First-principles data

r²SCAN run on La3Ni3Zn (Cmcm) finished: volume per atom = 21.0 A^3/atom
r²SCAN with independent particles and HSE06's gap, where absorption reaches 1 per μm run on olivine-type Mg2SnSe4, gap: HSE06, wavelength: 532, thickness: 500 finished: E(α = 1 μm⁻¹) = 2.42 eV
r²SCAN+rVV10 run on ordered Sn0.5Ge0.5Se (Pmc2_1) finished: D_calc = 5.73 g/cc, formation energy ΔEcp relative to the most competing phases = 21 meV/atom, E_coh per atom = 3.57 eV per atom
r²SCAN run on Fe3Rh (P4/mmm) finished: shear modulus of elasticity = 93 GPa, Young's modulus (Y) = 241 GPa
r²SCAN run on La4Rh3Au (Pmm2) finished: D_calc = 8.94 g/cc, formation energy ΔEcp relative to the most competing phases = 29 meV/atom, total DOS at the Fermi energy = 0.58 per eV per atom
r²SCAN+rVV10 run on SrGa2As2 (P2/m) finished: D_calc = 5.20 g/cc, formation energy ΔEcp relative to the most competing phases = -23 meV/atom, E_coh per atom = 3.62 eV per atom; vs experimental value: density = 5.175 g/cm³ (monoclinic, 200 K, X-ray density)
r²SCAN+U run on LiLa4NiO8 (Cmmm) finished: theoretical direct band gap = 2.14 eV
Boltzmann equation in r²SCAN+U run on Ca2VO3 (P-3m1) (remark: without scattering by spins) finished: r2SCAN+U Boltzmann-transport phonon thermal conductivity anisotropy factor (highest/lowest direction) at T = 300 K = 1.11, minimum over directions of the lattice thermal conductivity κl at 300 K from Boltzmann transport using r2SCAN with a Hubbard U correction = 24.15 W m-1 K-1, r2SCAN+U direction-averaged lattice thermal conductivity κL at 300 K = 25.89 W m-1 K-1
MPB, on r²SCAN+rVV10 with the gap of HSE06 run on Mg2In2S5 (P-3m1) finished: minimum waveguide pitch (two guides, λ = 1550 nm) = 1736 nm
r²SCAN+rVV10 run on CdGaSbTe (R3m) finished: lattice thermal conductivity along the a axis at 300 K from the Boltzmann transport equation with r2SCAN = 7.38 W m-1 K-1, b-axis lattice thermal conductivity at 300 K from the Boltzmann transport equation with r2SCAN = 7.38 W m-1 K-1, r2SCAN BTE lattice thermal conductivity along c at 300 K = 5.85 W m-1 K-1, thermal-conductivity-weighted median phonon mean free path at 300 K from r2SCAN BTE calculations = 52.2 nm, average LTC at 300 K excluding isotope scattering, from r2SCAN Boltzmann transport calculations = 7.00 W m-1 K-1, r2SCAN BTE 4ph share of heat-carrying phonon scattering at T = 300 K = 21.0 %
r²SCAN+U run on Mg2CoTa2O8 (C2/c) finished: shear modulus of elasticity = 70 GPa, Young's modulus (Y) = 183 GPa
PBEsol run on Ti3NbIn2N2 (P3m1) finished: D_calc = 7.17 g/cc, formation energy ΔEcp relative to the most competing phases = 17 meV/atom, total DOS at the Fermi energy = 0.58 per eV per atom
r²SCAN run on ScNi3Zn9(001) slab (C2/m), no spin finished: E_vac − EF = 4.08 eV
r²SCAN run on Cr2Mn3Ga (P-3m1) finished: width of the photon-energy range with indefinite permittivity = 0.00 eV, chroma √(a*² + b*²) = 9, L* colour parameter = 68, CIELAB red–green component = 7, b* = -6, smallest principal value of ħω_p = 3.55 eV
r²SCAN run on AlSiTe(0001) slab (R-3m) finished: valence band maximum below the vacuum level = 5.06 eV
r²SCANh run on BaWO4 (P2_1/c) finished: low-frequency dielectric constant = 15.9; vs experimental value: BaWO4 (I41/a): static permittivity = 8.4 (powder, microwave permittivity measurement)